[GFN1-xTB (tight binding)] hexagonal graphite (carbon), relaxed from P63/mmc: volume = 8.6 Å³/atom; vs lab value: volume 8.82 Å³/atom (diffraction)
[SevenNet-0+D3(BJ) (machine-learned potential)] delafossite LaCuO2: volume = 17.9 Å³/atom; vs lab value: volume 18.10 Å³/atom (diffraction)
[TM] double perovskite strontium aluminum niobate: volume = 11.8 Å³/atom
[r2SCAN+D3(BJ)] Sb2S3 (space group Pmn21): volume = 29.4 Å³/atom; vs lab value: Sb2S3 (Pnma): volume 24.37 Å³/atom (diffraction)
[PET-MAD-S 1.6 (machine-learned potential)] ottemannite (Sn2S3) (space group Pnma), +1.5% uniaxial strain along [010]: volume = 24.7 Å³/atom; vs lab value: unstrained Sn2S3 (Pnma): volume 23.34 Å³/atom (diffraction)
[PBEsol] Na2MgGeTe4 (space group I-4, no. 82): volume = 33.5 Å³/atom
[SCAN] MgCdGe2As4 (space group I-4, no. 82), under 2 GPa: volume = 24.1 Å³/atom
[r²SCAN] ordered Mg0.75Zn0.25O (space group P-6m2, no. 187): volume = 11.0 Å³/atom
[PET-OMAD-S (machine-learned potential)] Hg2Zn3S3Te2 (space group R3m, no. 160): volume = 24.9 Å³/atom
[r²SCAN] ZrIr2Pd (space group P4/mmm, no. 123): volume = 15.6 Å³/atom
[AM05] SiPtO4 (space group P2/m, no. 10): volume = 9.3 Å³/atom
[Tersoff (force field)] GeSi3 (space group P-4m2): volume = 20.6 Å³/atom
[r²SCAN] Al3BP4 (space group Cm): volume = 18.2 Å³/atom
[TM] MnAu5 (space group P-62m, no. 189), under 3 GPa: volume = 16.4 Å³/atom
[r²SCAN] Nb2TiMo (space group Cmm2): volume = 17.0 Å³/atom
[Stillinger-Weber (force field)] Hg3ZnS2Se2 (space group Cmm2, no. 35): volume = 25.2 Å³/atom
[rSCAN] InAlPAs (space group Pmm2, no. 25), +2% (001) biaxial strain: volume = 24.6 Å³/atom
[AM05] LaCoAl5 (space group P4/mmm), at 4.5 GPa: volume = 17.3 Å³/atom
[PBEsol] InGaSTe (space group Pm, no. 6), -1% (001) biaxial strain: volume = 25.4 Å³/atom
[HSE06] Lu2TiNbGe2 (space group P-4m2, no. 115): volume = 20.1 Å³/atom
[LDA] K2TlCl3 (space group Immm), +1.5% biaxial strain in the (100) plane: volume = 29.3 Å³/atom
[PET-OMat-S (machine-learned potential)] ScCo2Ag (space group P4/mmm): volume = 14.5 Å³/atom
[r2SCAN+SOC] Ag2Zn5Al (space group I4/mmm, no. 139): volume = 15.1 Å³/atom
[rev-vdW-DF2] TlAlPAs (space group R3m, no. 160): volume = 26.0 Å³/atom
[PET-MAD-S 1.6 (machine-learned potential)] SrPbP (space group P4/nmm), at 3 GPa: volume = 28.3 Å³/atom
[MACE-MPA-0 (machine-learned potential)] Na3LiSe2 (space group P-4m2): volume = 25.0 Å³/atom
[GFN1-xTB (tight binding)] InAl3P2As2 (space group Pmm2, no. 25): volume = 22.7 Å³/atom
[PBEsol] RhAl3 (space group Pm-3m): volume = 14.2 Å³/atom
[HSE06] YCO (space group C2/m): volume = 14.1 Å³/atom
[LDA] MoNi3 (space group Pmmn): volume = 11.1 Å³/atom; vs lab value: volume 11.90 Å³/atom (diffraction)
[PBEsol] B19 TiAu (space group Pmma): volume = 16.3 Å³/atom; vs lab value: TiAu (Pm-3m): volume 17.23 Å³/atom (diffraction)
[PBEsol] LaAu2ZnAl (space group I-4m2, no. 119): volume = 20.5 Å³/atom